monoclinic BiCa2FeO6 (C2/m) by DFT-PBEsol (remark: not the ground state; doubtful) -> formation energy -1.95 eV atom⁻¹
C9H14Cl6N2O4 (P21) by SevenNet-0+D3(BJ) (machine-learned potential) -> formation energy -0.48 eV atom⁻¹
α-vanadium pentoxide (Pmmn) by DFT-r2SCAN -> theoretical band gap 2.30 eV [experiment: band gap 2.23 eV]
orthorhombic AuRbTe2Zn (Cmme), -1.2% (010) biaxial strain by DFT-PBEsol -> strain energy per atom 0.980 meV atom⁻¹, mean biaxial stress (tension positive) -0.385 GPa
orthorhombic Cd3MgSeTe3 (Amm2) by DFT-HSE06 -> formation energy -0.73 eV atom⁻¹
monoclinic Cd2O8SiSn2 (C2/m) by DFT-r2SCAN -> electron band mass 0.25 mₑ
MgNi2O3 (Cmmm), on the lattice of MgCu2O3 by DFT-r2SCAN -> DOS near EF (about ±0.2 eV) 0.487 states/eV per atom, spin polarization near the Fermi level -42.01 %, largest local magnetic moment (spin contribution) 0.773 Bohr magnetons
tetragonal LaO2TeY (I4mm), -2.4% (001) biaxial strain by DFT-HSE06 -> electron band mass 2.87 mₑ
orthorhombic HfO3 (Cmcm), +1% (010) biaxial strain by DFT (LDA) -> strain energy per atom 2.326 meV atom⁻¹, mean biaxial stress (tension positive) 3.330 GPa
coesite (silica), -1.6% strain applied along the [001] axis by DFT-r2SCAN -> volume 11.4 Å3/atom [experiment: unstrained SiO2 (C2/c): volume 11.38 Å³/atom (diffraction)]
hexagonal InNZr2 (P63/mmc), uniaxial ε_[0001] = +1%, ε⊥ = 0 by DFT (LDA) -> DOS near EF (about ±0.2 eV) 0.410 states/eV per atom
rhombohedral Br6CaNi (R-3) by PET-OMAD-S (machine-learned potential) -> Voigt–Reuss–Hill shear modulus 8.64 GPa, Young's modulus (Voigt–Reuss–Hill average) 23.69 GPa, elastic stiffness coefficient c11 39.47 GPa, elastic stiffness coefficient c12 22.30 GPa, elastic stiffness coefficient c13 26.32 GPa, elastic stiffness coefficient c33 50.37 GPa
cubic RhTeZn (F-43m), +2.4% (110) biaxial strain by DFT-PBEsol (remark: doubtful: the differences between the cells may be largely numerical noise or rounding) -> DOS near EF (about ±0.2 eV) 0.454 states/eV per atom
CaPtO3 (Cmcm), +0.75% shear strain between [100] and [010] by DFT-r2SCAN (remark: doubtful: the differences between the cells may be largely numerical noise or rounding) -> electron band mass 1.08 mₑ
Fe2AsI (R3m), at 4.5 GPa by rev-vdW-DF2 -> volume change -11.65 %
rhombohedral Co3Ni (R-3m), +3% (0001) biaxial strain by PBEsol+DMFT -> max. long-lived d moment (PM state) 0.873 Bohr magnetons, maximum equal-time d-shell moment 1.649 Bohr magnetons, QP mass enhancement 2.312
Cu2GeP2 (I-42d) by PET-OMAD-S (machine-learned potential) -> formation energy 0.00 eV atom⁻¹
demicheleite-(I) (bismuth sulfoiodide) by rev-vdW-DF2 -> theoretical band gap 1.68 eV [experiment: band gap 1.56 eV (experimental value quoted from Springer Materials)]
tetragonal GaO3Y (P4mm) by r2SCAN+D3(BJ) -> volume 12.3 Å3/atom
Hf4FeCuP2 (Pm), +1% uniaxial strain along [001] by PBEsol+DMFT -> max. long-lived d moment (PM state) 0.362 Bohr magnetons, maximum equal-time d-shell moment 1.769 Bohr magnetons, QP mass enhancement 1.174
NbSTe (Cm), at 3 GPa by r2SCAN+rVV10 (remark: doubtful: the average over energy may be far from the value at the Fermi level itself, and can even change the other way) -> DOS near EF (about ±0.4 eV) 0.615 states/eV per atom
monoclinic C3HClTe3 (P21/c), at 4 GPa by r2SCAN+D3(BJ) -> theoretical direct band gap 1.023 eV
monoclinic Nb2Te9 (C2/c) by HSE06+D3 -> theoretical band gap 0.96 eV
NiCo2Sn2 (Pmma) by MACE-MPA-0 (machine-learned potential) -> lowest zone-centre optic mode frequency (negative when imaginary) 71.02 cm^-1
trigonal Ni4PtRh5 (P3m1) by PBEsol+DMFT -> theoretical band gap 0.00 eV
orthorhombic AsCu2K4Sb (Amm2), uniaxial ε_[100] = -3%, ε⊥ = 0 by revTPSS -> electron band mass 0.38 mₑ
monoclinic CaO8P2Ti (C2/m), +2.4% (100) biaxial strain by SevenNet-l3i5 (machine-learned potential) -> strain energy per atom 7.411 meV atom⁻¹, mean biaxial stress (tension positive) 3.710 GPa
trigonal Cl4Sb4Se3Te (P3m1) by DFT (LDA) -> electron band mass 0.21 mₑ
orthorhombic TeZr2 (Cmcm), +3% (010) biaxial strain by DFT-r2SCAN -> volume 23.2 Å3/atom
monoclinic C4H2N4S4 (C2/c), at 3 GPa by DFT (LDA) -> volume 11.6 Å3/atom [experiment: C4H2N4S4 (C2/c) at ambient pressure: volume 15.05 Å³/atom (291 K, diffraction)]
BaSiO3 (R-3m), +1.5% biaxial strain in the (0001) plane by DFT-r2SCAN (remark: doubtful: two programs disagree under PBEsol) -> strain energy per atom 5.336 meV atom⁻¹
monoclinic CrGa6Zn6 (C2/m) by DFT-r2SCAN -> mean distance between the chromium site and the 12 closest atoms 2.705 angstrom